Simulation summary

| Formula | Symmetry | System | Method | Remark | Cell volume per atom [Å^3/atom] | expt. |
|---|---|---|---|---|---|---|
| cubic OsLiGe2O6 | Fm-3m | - | r²SCAN | - | 11.1 | - |
| rock salt niobium(IV) carbide | - | - | LDA | - | 10.7 | volume 11.16 Å³/atom (diffraction) |
| trigonal Ga3InTe2Se2 | P3m1 | uniaxial strain ε = -2% along [0001] | r²SCAN+D3(BJ)-ATM | - | 28.4 | - |
| monoclinic Pb3Cd5Te8 | Cm | - | GGA-PBE | - | 36.4 | - |
| tetragonal Pt4NiCo2Ir | P4/mmm | - | PET-OMat-S (machine-learned potential) | - | 14.1 | - |
| orthorhombic Pd2PbO3 | Cmmm | under an applied pressure of 8 GPa | PET-MAD-S 1.6 (machine-learned potential) | - | 13.4 | - |
| Mn3SnAs4O16 | Pm | - | PBE+U | - | 13.9 | - |
| tetragonal ordered In0.5Al0.5Sb | P-4m2 | (001) biaxial strain, ε = -1.5% | GGA-PBE | - | 32.9 | - |
| Sn3GeSe8 | P2/m | - | MACE-MPA-0+D3(BJ) (machine-learned potential) | - | 24.7 | - |
| cubic FeTiSr2O6 | Fm-3m | - | GGA-PBEsol | - | 11.1 | - |
| rhombohedral ordered Hf0.5Zr0.5N | R-3m | (0001) biaxial strain, ε = -1.5% | PET-OMAD-S (machine-learned potential) | - | 11.4 | - |
| tetragonal Mn3NiN (manganese nickel nitride) | P-4m2 | - | SevenNet-l3i5 (machine-learned potential) | doubtful | 11.3 | Mn3NiN (Pm-3m): volume 11.74 Å³/atom (diffraction) |
| tetragonal Pt2Co3Mo5 | P4/mmm | - | GGA-PBE | - | 13.9 | - |
| cubic ZnO (zinc(II) oxide) | F-43m | - | GGA-PBEsol | - | 11.8 | ZnO (P63mc): volume 11.90 Å³/atom (293 K, diffraction) |
| orthorhombic AlAgMo3Nb3 | Pmm2 | uniaxial strain ε = +2.4% along [010] | GGA-PBEsol | - | 16.3 | - |
| Cu2BrI | R3m | - | PET-OMat-S (machine-learned potential) | - | 25.6 | - |
| HfTiO4 | P21/m | - | GGA-PBEsol | - | 10.5 | - |
| monoclinic ordered NiGe0.25Si0.75 | Pm | uniaxial strain ε = -1% along [010] | SevenNet-0 (machine-learned potential) | - | 12.5 | - |
| trigonal ZnSiAs2 (zinc silicon arsenide) | P3m1 | - | LDA | - | 21.0 | - |
| trigonal Al2InSb3 | P3m1 | under an applied pressure of 3 GPa | GGA-PBEsol | - | 29.4 | - |
| trigonal ordered GaP0.5Sb0.5 | P3m1 | - | GGA-PBEsol | - | 24.2 | - |
| VWSi4 | C2/m | +1% biaxial strain in the (001) plane | GGA-PBE | - | 13.5 | - |
| tetragonal Fe2K3Cl7 | I4/mmm | - | GGA-PBE | - | 25.9 | - |
| orthorhombic RuZrHf2N4 | Pmmm | - | GGA-PBE | - | 11.4 | - |